DFT-r2SCAN gives tetragonal NaErWMoO$_{8}$ in I$\bar{4}$ an atomic volume of 12.4 Å³/atom. r2SCAN+U gives triclinic Na$_{2}$CrTi$_{3}$(PO$_{4}$)$_{6}$ in P1 an atomic volume of 12.6 Å³/atom. DFT-r2SCAN predicts that orthorhombic Mn$_{3}$CuAl$_{4}$ in Pmmm has an atomic volume of 13.5 Å³/atom. DFT-r2SCAN predicts that monoclinic Pt$_{2}$O$_{2}$F$_{3}$ in C2/c has an atomic volume of 11.8 Å³/atom. DFT-r2SCAN predicts that La2ZnIn8 in P4/mmm has an atomic volume of 26.2 Å³/atom. DFT-r2SCAN gives tetragonal Y$_{2}$Cu$_{2}$Au in P4/mbm an atomic volume of 19.8 Å³/atom. DFT-r2SCAN predicts that monoclinic BaZrMoN$_{4}$ in P2$_{1}$/m has an atomic volume of 16.9 Å³/atom. DFT-r2SCAN gives cubic Laves phase GdFe$_{2}$ an atomic volume of 16.8 Å³/atom. DFT-r2SCAN gives orthorhombic CaPd$_{3}$Al$_{5}$ in Cmcm an atomic volume of 18.3 Å³/atom. r2SCAN+rVV10 gives trigonal Sr$_{2}$SBr$_{2}$ in P$\bar{3}$m1 an atomic volume of 32.3 Å³/atom. DFT-r2SCAN predicts that CaPt4Ga2Al in R-3m has an atomic volume of 17.2 Å³/atom. DFT-r2SCAN gives Y2Pd3Al5 in Ibam an atomic volume of 18.4 Å³/atom. DFT-r2SCAN gives rhombohedral Ba$_{2}$Ca(BO$_{3}$)$_{2}$ in R$\bar{3}$m an atomic volume of 13.8 Å³/atom. Experiment gives Ba2Ca(BO3)2 (C2/m) a volume of 13.76 Å³/atom (diffraction). DFT-r2SCAN predicts that tetragonal SrIr$_{2}$SnSb in P4/nmm has an atomic volume of 21.9 Å³/atom. r2SCAN+rVV10 gives triclinic PbAuF$_{4}$ in P$\bar{1}$ an atomic volume of 15.8 Å³/atom. r2SCAN+rVV10 predicts that TlY2CuTe4 in Cmcm has an atomic volume of 30.5 Å³/atom. r2SCAN+U gives monoclinic K$_{2}$GaPuBr$_{6}$ in P2$_{1}$/c an atomic volume of 35.4 Å³/atom. DFT-r2SCAN predicts that hexagonal Hf$_{4}$GePN$_{2}$ in P$\bar{6}$m2 has an atomic volume of 14.9 Å³/atom. DFT-r2SCAN predicts that Sc3Rh7As4 in C2/m has an atomic volume of 15.8 Å³/atom. DFT-r2SCAN predicts that monoclinic Y(SeO$_{3}$)$_{2}$ in P2$_{1}$/c has an atomic volume of 14.6 Å³/atom. r2SCAN+rVV10 predicts that monoclinic CsTmBeSe$_{3}$ in P2$_{1}$/m has an atomic volume of 28.8 Å³/atom. DFT-r2SCAN predicts that Cs2Rb3IO6 in C2/m has an atomic volume of 20.7 Å³/atom. DFT-r2SCAN gives Au6Al2Sn in C2/m an atomic volume of 18.9 Å³/atom. DFT-r2SCAN gives NdPmO2Se in P3m1 an atomic volume of 19.3 Å³/atom.